When cubic TiPtSi in F-43m (-2.4% biaxial strain parallel to (001), zero out-of-plane strain) is calculated with DFT-PBE, the mean nearest-neighbor separation is 2.514 Å, the d_min(Pt–first shell) is 2.514 Å and the maximum distance from Pt to its first-shell neighbors is 2.514 Å. We ran PET-OMat-S (machine-learned potential) on tetragonal PbHgS₂ in P-4m2 and found that its enthalpy of formation is -0.22 eV atom⁻¹. When tetragonal Sr₂ZrTiO₆ in P4/mmm is calculated with DFT-PBE (remark: doubtful), the enthalpy of formation is -3.20 eV atom⁻¹. We ran DFT-PBE on cubic SrTiO3 in Pm-3m (-3.6% biaxial strain in the (110) plane) and found that its strain energy per atom is 39.12 meV/atom and its mean biaxial stress (tension positive) is -14.85 GPa. When hexagonal Al₃Sn in P6₃/mmc is calculated with PET-OMAD-S (machine-learned potential), the wavenumber of the lowest-lying optical phonon at the Brillouin zone centre (negative if imaginary) is 53.26 cm^-1. We ran SevenNet-l3i5 (machine-learned potential) on Y3GaAl4O12 in R3 and found that its enthalpy of formation is -3.02 eV atom⁻¹. When SrGe6N8 in Imm2 is calculated with DFT-PBE, the theoretical smallest direct gap is 3.276 eV. When CrB-type yttrium monosilicide in Cmcm (+1.2% (100) biaxial strain) is calculated with MS2, the DOS near EF (about ±0.2 eV) is 0.513 states/eV per atom and the average electron speed at the Fermi level is 4.527 10⁵ m/s. When wurtzite AlAs in P63mc (-1% biaxial strain in the (10-10) plane) is calculated with SevenNet-l3i5+D3(BJ) (machine-learned potential), the strain energy per atom is 1.785 meV/atom and the mean biaxial stress (tension positive) is -1.268 GPa. When Ga5AlP4As2 in Cm is calculated with GFN1-xTB (tight binding), the B0 is 66 GPa. When cubic AuIn in Pm-3m is calculated with DFT-PBEsol, the DOS near EF (about ±0.2 eV) is 0.448 states/eV per atom and the E − E(P4/mmm) is 27.23 meV/atom. We ran r2SCAN+D3(BJ) on a sheet of SnS2 (+2% uniaxial strain along a shortest lattice vector) and found that its wavenumber of the lowest-lying optical phonon at the Brillouin zone centre (negative if imaginary) is 197.0 cm^-1. When Li7TaO6 in R3 (-1.5% uniaxial strain along [1-100]) is calculated with PET-OMat-S (machine-learned potential), the strain energy per atom is 0.865 meV/atom and the axial stress under uniaxial loading (tensile positive) is -1.970 GPa. When trigonal Ru₃Ni₅Ge₂Si₂ in P3m1 (+1.6% (0001) biaxial strain) is calculated with DFT-PBE, the DOS near EF (about ±0.4 eV) is 0.639 states/eV per atom. When hexagonal Au₂AgSb in P-6m2 is calculated with SevenNet-l3i5 (machine-learned potential), the second-order elastic constant C44 is 7.79 GPa, the Hill-averaged Poisson ratio is 0.461, the longitudinal acoustic velocity (polycrystalline average) is 2.771 km/s, the transverse wave speed cT in a polycrystalline solid is 0.745 km/s and the Debye temperature (elastic) is 92.88 K. We ran DFT (LDA) on Sc2AlP3 in P-6m2 (at 2.5 GPa) and found that its DOS near EF (about ±0.2 eV) is 0.192 states/eV per atom. We ran BLYP on monoclinic Au₂CuSn₃ in C2/m (-3.6% (100) biaxial strain) and found that its V/N is 23.7 A^3/atom. When hexagonal gallium(II) telluride (GaTe) in P6₃/mmc (lattice parameters set to GaSe values) is calculated with r2SCAN+D3(BJ) (remark: doubtful: so small a gap may close between the k-points), the theoretical electronic band gap is 0.03 eV. Experimentally, unstrained GaTe (monoclinic layered, C2/m) has a band gap of 1.66 eV (photoluminescence). When monoclinic Bi₂Sb₂P₃I₃ in Cm is calculated with DFT (r2SCAN), the DOS near EF (about ±0.2 eV) is 0.287 states/eV per atom. We ran DFT (LDA) on trigonal SnReS₂Se₂ in P3m1 and found that its DOS near EF (about ±0.4 eV) is 0.453 states/eV per atom. We ran DFT (r2SCAN) on tetragonal Ba₃TaTi₂O₉ in P4/mmm (-2% (001) biaxial strain) and found that its V/N is 12.9 A^3/atom. When cuprite (dicopper oxide) is calculated with GW (G0W0 from LDA), the theoretical electronic band gap is 1.38 eV. When it is measured, the band gap is 2.1 eV (cuprite). We ran r2SCAN+rVV10 on monoclinic CoPd₃Si₄ in Pm and found that its DOS at EF is 0.247 states/eV per atom. We ran DFT (r2SCAN) on hexagonal Li₂NF in P-6m2 (pressurized to 5 GPa) and found that its DOS near EF (about ±0.2 eV) is 0.099 states/eV per atom.